| Compound | Symmetry | System | Theory | Remark | Calculated band gap E_g [eV] | lab value |
|---|---|---|---|---|---|---|
| Rb2ScRuO6 | Fm-3m | on the lattice of K2ScRuO6 | PBEsol | - | 0.00 | - |
| Co4 Ge2 Nb3 Si2 | Immm, no. 71 | - | HISS | - | 0.00 | - |
| Sr2Pt4Si3 | I-4m2 | -3% biaxial strain in the (100) plane | PBEsol | - | 0.00 | - |
| CdZn4O5 | I4/mmm | -2% biaxial strain in the (001) plane | HSE06 | - | 1.17 | - |
| Co2 Ir1 Ru1 Si4 | Pmmm, no. 47 | at 15 GPa | HSE06 | - | 0.00 | - |
| scheelite-type BaWO4 | I41/a | +2% biaxial strain in the (100) plane, other dimensions held | HSE06 | - | 6.33 | - |
| Cu3 P1 S1 Se3 | Cm, no. 8 | - | HSE06 | - | 1.52 | - |
| Pt2AgAuGa4 | Pm | -1% biaxial strain in the (010) plane | HSE06 | - | 0.00 | - |
| C10H4N2S2 | P-1, no. 2 | +0.5% biaxial strain in the (010) plane | DD-r2SCANH | - | 3.71 | - |
| Ba3 Nb2 O9 Sr1 | P-3m1, no. 164 | +6.75% shear strain between [0001] and [11-20] | DD-r2SCANH | - | 5.11 | - |
| Co1 Cu4 Zr1 | F-43m, no. 216 | - | HSE06 | - | 0.00 | - |
| O12 U1 Y6 | R-3, no. 148 | - | HSE06 | - | 3.78 | - |
| cubic Pt3Al | - | +0.8% biaxial strain in the (110) plane | HSE06 | - | 0.00 | - |
| B1 Ga1 In3 P5 | R3m, no. 160 | - | HSE06 | - | 0.50 | - |
| Ir1 Mo1 Si1 | Pnma, no. 62 | on the lattice of MoCoSi | mBEEF | - | 0.00 | - |
| Co3 Ni6 Pd1 Sn2 | P-3m1, no. 164 | on the lattice of PdNi6Au3Sn2 | rMS-RPBEl | - | 0.00 | - |
| Ca2 S1 Sb2 Sr2 | I4/mmm, no. 139 | - | PBEsol0 | - | 1.97 | - |
| C10H8Cl2F2N2Pt | P-1, no. 2 | at 1.5 GPa | HSE06+D3(BJ) | - | 3.65 | - |
| Cr1 Mn2 Si1 | I4/mmm, no. 139 | - | LDA | doubtful | 0.00 | - |
| Sr2SiO4 (distrontium silicate) | I4/mmm, no. 139 | - | LDA | - | 4.02 | - |
| Ir8Te5S7 | P1 | -2.4% biaxial strain in the (001) plane | HSE06 | - | 0.57 | - |
| Cd2 Hg1 Mg3 Te6 | Cm, no. 8 | +3% uniaxial strain along [100], other dimensions held | HSE06 | - | 1.66 | - |
| Cr2FeGaN | P4/mmm | +1.2% biaxial strain in the (001) plane | HSE06 | - | 0.00 | - |
| Ir1 Lu2 Ru1 | Fm-3m, no. 225 | - | HSE06 | - | 0.00 | - |
| SrF2 (strontium difluoride) | P4/nmm, no. 129 | - | LDA | - | 6.28 | - |
| AuSbSn | R-3m | on the lattice of CuSbSn | HSE06 | - | 0.00 | - |
| ilmenite-type CuVO3 | R-3 | - | HSE06 | - | 1.42 | - |
| Mo1 O12 W3 | Pmmm, no. 47 | -0.8% biaxial strain in the (010) plane | PBEsol | - | 0.33 | - |
| Ir2 Mo1 Ru4 W1 | Amm2, no. 38 | - | HSE06 | - | 0.00 | - |
| Cu1 O2 Sr1 | Cmcm, no. 63 | at 20 GPa | SG4 | - | 0.00 | Cu1 O2 Sr1 (Cmcm) at ambient pressure: band gap 1.42 eV (single crystal, 300 K, polarized absorption) |
| Fe1 Mo1 O6 Te1 | P2_12_12, no. 18 | - | GW (G₀W₀@r2SCAN) | not the ground state | 1.29 | - |
| Co2 Fe9 Pt1 | P4/mmm, no. 123 | - | HSEsol | - | 0.00 | - |